{"compound": "tetragonal BeCdSnSiP4", "space_group": "#82", "method": "DFT-PBEsol", "volume [Å³/atom]": 20.4}
{"compound": "cubic K2LiHgF6", "space_group": "#225", "method": "DFT-PBEsol", "volume [Å³/atom]": 14.5}
{"compound": "hexagonal IrCo", "space_group": "#187", "method": "DFT-PBEsol", "volume [Å³/atom]": 12.5}
{"compound": "monoclinic Ca2Zn3In", "space_group": "#8", "method": "DFT-PBEsol", "volume [Å³/atom]": 21.6}
{"compound": "orthorhombic PtSi2", "space_group": "#58", "method": "PET-MAD-S 1.6 (machine-learned potential)", "volume [Å³/atom]": 16.0}
{"compound": "Au7Cu2", "space_group": "P-62m", "method": "r²SCAN+D3(BJ)", "volume [Å³/atom]": 16.1}
{"compound": "tetragonal Rb2PdH4", "space_group": "#139", "observed": "Rb2PdH4 (P42/mnm): volume = 20.60 Å³/atom (diffraction)", "method": "DFT (r2SCAN)", "volume [Å³/atom]": 21.3}
{"compound": "orthorhombic strontium hafnate (SrHfO3)", "space_group": "#63", "method": "hybrid DFT (HSE06)", "remark": "doubtful: two programs disagree under PBEsol", "volume [Å³/atom]": 20.9}
{"compound": "tetragonal Ti4MoCo3", "space_group": "#123", "method": "r²SCAN+rVV10", "volume [Å³/atom]": 13.5}
{"compound": "orthorhombic TiNbSi", "space_group": "#46", "method": "PET-OMat-S (machine-learned potential)", "volume [Å³/atom]": 16.0}
{"compound": "Ag3Co3Al2", "space_group": "Pm", "method": "DFT-PBEsol", "volume [Å³/atom]": 13.7}
{"compound": "hexagonal TaSn2", "space_group": "#181", "observed": "TaSn2 (Fddd): volume = 22.04 Å³/atom (diffraction)", "method": "DFT (r2SCAN)", "volume [Å³/atom]": 20.6}
{"compound": "monoclinic Rh2CoRu5Ni4", "space_group": "#8", "method": "DFT-PBEsol", "remark": "doubtful: it relaxed to a cell whose proportions differ from the given one's by over 8%", "volume [Å³/atom]": 12.3}
{"compound": "trigonal Fe2Co3Ge", "space_group": "#164", "method": "PET-OMat-S (machine-learned potential)", "volume [Å³/atom]": 11.7}
{"compound": "orthorhombic Ta4Nb3W3", "space_group": "#38", "method": "PET-MAD-S 1.6 (machine-learned potential)", "volume [Å³/atom]": 17.4}
{"compound": "tetragonal Cs2GeCl5I", "space_group": "#107", "method": "hybrid DFT (HSE06)", "volume [Å³/atom]": 34.7}
{"compound": "B19 WIr", "observed": "volume = 14.78 Å³/atom (diffraction)", "method": "r²SCAN+SOC", "volume [Å³/atom]": 14.9}
{"compound": "Zr3Fe4In", "space_group": "C2/m", "method": "hybrid DFT (HSE06)", "volume [Å³/atom]": 15.3}
{"compound": "trigonal Ca2H3Br", "space_group": "#164", "method": "PET-OMat-S (machine-learned potential)", "volume [Å³/atom]": 15.3}
{"compound": "tetragonal AgPd5InSb", "space_group": "#107", "method": "DFT (r2SCAN)", "volume [Å³/atom]": 16.7}
{"compound": "monoclinic AlGa4P2As3", "space_group": "#8", "method": "PET-OMAD-S+D3(BJ) (machine-learned potential)", "volume [Å³/atom]": 21.0}
{"compound": "tetragonal Ca2Pb2TeS3", "space_group": "#139", "method": "DFT-PBEsol", "volume [Å³/atom]": 26.5}
{"compound": "tetragonal Sr2CdAg4Ga3", "space_group": "#115", "method": "PET-OMat-S (machine-learned potential)", "volume [Å³/atom]": 23.3}
{"compound": "monoclinic TaW2", "space_group": "#11", "method": "PET-OMAD-S (machine-learned potential)", "volume [Å³/atom]": 16.3}